Computed values

When CrPS3 (C2/m) is calculated with optB88-vdW, the net magnetic moment μ is 0.57 μB/atom.

We ran PET-OMat-S (machine-learned potential) on ThInTe (P4/nmm, tetragonal) and found that its bulk modulus is 64 GPa.

We ran rev-vdW-DF2 on FeCl2 (R-3m, rhombohedral) (-0.75% biaxial strain in the (0001) plane) and found that its lattice strain Δd/d_0 of the (0001) planes is 0.489 %.

We ran rigid-ion Morse (force field) on GeSiO4 (C2, monoclinic) (-2.4% biaxial strain in the (001) plane) and found that its strain-induced change in total energy is 5.601 meV per atom and its average in-plane stress (tensile positive) is -1.732 GPa.

When Na2TaNbO6 (R3) (-0.5% uniaxial strain along [0001]) is calculated with PET-OMAD-S (machine-learned potential), the strain-induced change in total energy is 0.145 meV per atom and the uniaxial stress (tension positive) is -0.809 GPa.

We ran optB88-vdW on TaMoSe2Te2 (P-6m2, hexagonal) and found that its near-Fermi-level density of states (DOS, window half-width ≈ 0.2 eV) is 0.579 states/eV per atom.

When BaAl2TiO6 (P4/mmm, tetragonal) (on the lattice of SrAl2TiO6) is calculated with SCAN, the theoretical E_g is 0.61 eV.

When Cs2RbInF6 (Fm-3m) is calculated with PBEsol, the density ρ is 4.611 g/cm³, the ⟨d_NN⟩ is 2.386 Å, the cell length a is 9.419 Å and the average of the 6 shortest interatomic distances from the Rb site is 2.632 Å.

We ran PBE+D3(BJ) on Ba2OS (R-3m, rhombohedral) (+2% biaxial strain in the (0001) plane) and found that its strain-induced change in total energy is 6.322 meV per atom and its average in-plane stress (tensile positive) is 1.832 GPa.

We ran optB88-vdW on ZnAl2O4 spinel (Fd-3m, cubic) (remark: doubtful: it includes the strain energy of another functional's geometry) and found that its formation energy is -2.93 eV/atom. As measured, ZnAl2O4 (Fd-3m) has a formation enthalpy of -2067 kJ/mol, or -3.06 eV/atom (cubic).

When ScTiTaO6 (P42nm, tetragonal) (on the lattice of AlTiTaO6) is calculated with PBEsol+U, the electron band mass is 1.68 mₑ.

We ran PBEsol on BaH2 (P42/mnm, tetragonal) and found that its formation energy is -0.34 eV/atom. In experiments on BaH2 (Pnma), the formation enthalpy is -178.7 kJ/mol (single crystal, 298 K).

We ran PET-MAD-S 1.6 (machine-learned potential) on Mo4Ag (Fmmm, orthorhombic) (+3% uniaxial strain along [010]) and found that its strain-induced change in total energy is 8.904 meV per atom and its uniaxial stress (tension positive) is 6.017 GPa.

When ScTe (Fm-3m, cubic) is calculated with PBEsol, the stiffness matrix element C44 is 14.69 GPa.

We ran PBE0@PBE on In2GaAlN4 (Pm) (+3% biaxial strain in the (010) plane) and found that its theoretical direct band gap is 2.049 eV.

When CdZnSn2O6 (R3, rhombohedral) is calculated with r2SCAN, the electron band mass is 0.21 mₑ.

We ran PBE+D2 on a 2D form of In2Te3 and found that its workfunction is 5.28 eV.

We ran TPSS on TaRuN2 (P3m1, trigonal) and found that its near-Fermi-level density of states (DOS, window half-width ≈ 0.2 eV) is 0.383 states/eV per atom and its average band velocity magnitude at E_F is 5.376 10⁵ m/s.

When MoGe2 (Pnma, orthorhombic) (+3% uniaxial strain along [001], other dimensions held) is calculated with r2SCAN, the near-Fermi-level density of states (DOS, window half-width ≈ 0.4 eV) is 0.138 states/eV per atom, the strain-induced change in total energy is 14.77 meV per atom and the uniaxial stress (tension positive) is 9.858 GPa.

When CdZnC4N4S4 (I-4) is calculated with PBEsol, the cell length a is 11.03 Å, the lattice parameter c is 4.681 Å, the density ρ is 2.393 g/cm³, the ⟨d_NN⟩ is 1.459 Å, the shortest C–neighbor distance in the first coordination shell is 1.175 Å and the d_max from C to its first coordination shell is 1.175 Å. As measured, it has a = 11.135, c = 4.376 Å (X-ray diffraction).

We ran PBE on Na2BiNbO6 (R3, rhombohedral) and found that its cell volume per atom is 13.1 A^3/atom.

We ran GW (G₀W₀@PBE) on antifluorite K2Te and found that its theoretical E_g is 3.70 eV.

We ran r2SCAN on Cu4VMn3O8 (C2/m, monoclinic) and found that its net magnetic moment μ is 0.88 μB/atom.

We ran PBEsol on beta′-NbRu (at 12 GPa) and found that its theoretical E_g is 0.00 eV.